r²SCAN+D3(BJ) run on In5SbTe9 (space group P31m) finished: lattice constant a = 7.353 Å, lattice constant c = 10.29 Å, density = 6.356 g/cm³, mean distance to the nearest neighbour = 2.903 Å
Stillinger-Weber (force field) run on Hg2Cd3Se4Te (space group Imm2) finished: shear modulus (Hill average) = 23.10 GPa, Young's modulus (Hill average) = 60.02 GPa, Poisson's ratio (Hill average) = 0.299, longitudinal speed of sound in a polycrystal = 3.449 km/s, transverse speed of sound in a polycrystal = 1.847 km/s, elastic Debye temperature = 199.9 K
RPA@r²SCAN run on rock-salt NbN, external pressure of 1.5 GPa finished: enthalpy relative to the P63/mmc structure = -36.24 meV/atom
PET-OMAD-S (machine-learned potential) run on LiZnSeH (space group R-3m) finished: volume = 15.7 Å³ per atom
SCAN run on GeSi6C (space group Amm2) finished: density of states within about 0.2 eV of the Fermi level = 0.064 states/eV per atom
HSE06 run on B1 AlN, +1.5% uniaxial strain parallel to [001] finished: volume = 8.2 Å³ per atom; vs expt.: unstrained AlN (P63mc): volume 10.43 Å³/atom (diffraction)
r2SCAN run on Sc2PdPt (space group P4/mmm) (remark: doubtful: the k-mesh, or the interpolation on it, may be too coarse) finished: lattice constant a = 3.327 Å, lattice constant c = 25.80 Å
PBEsol run on Ni2VSi (space group Pmc21) finished: volume = 11.5 Å³ per atom
PBEsol run on Cd3ZnS3Te (space group P3m1), +2% uniaxial strain along [11-20] finished: energy relative to the unstrained cell = 1.145 meV/atom, uniaxial stress, positive in tension = 0.856 GPa
evGW0@r²SCAN run on AgAl3In2Se8 (space group P-4) finished: onset of strong absorption (10 per μm) = 3.720 eV, reflectance at 589 nm = 18.95 %, refractive index at 589 nm = 2.542, extinction coefficient at 589 nm = 0.000, refractive index at 193 nm = 2.574, extinction coefficient at 193 nm = 1.609
PET-OMat-S+D3(BJ) (machine-learned potential) run on wurtzite HgTe (space group P63mc), with the lattice vectors of CdTe finished: bulk modulus = 44 GPa; vs expt.: unstrained HgTe (4-coordinated): bulk modulus 42.3 GPa
PBEsol+DMFT run on MgV2O5 (space group Cmcm), +2.4% uniaxial deformation along [001], cell otherwise fixed finished: largest lasting moment of a d shell in the paramagnet = 1.022 μB, largest instantaneous moment of a d shell = 1.593 μB
PBEsol run on KTaO3 (space group Fd-3m) finished: electron effective mass = 0.65 electron masses; vs expt.: KTaO3 (perovskite, Pm-3m): electron mass 0.8 m_e (density-of-states, Seebeck coefficient)
LDA run on Pt2Co3 (space group P-3m1) finished: density of states within about 0.2 eV of the Fermi level = 1.618 states/eV per atom, spin polarisation near the Fermi level = -69.06 %, largest spin moment on one atom = 1.852 μB
PBEsol run on VGaF3 (space group Pm-3m) finished: volume = 13.5 Å³ per atom
HSE06 run on Mg2TiO4 (space group Imma) finished: calculated smallest direct gap = 5.201 eV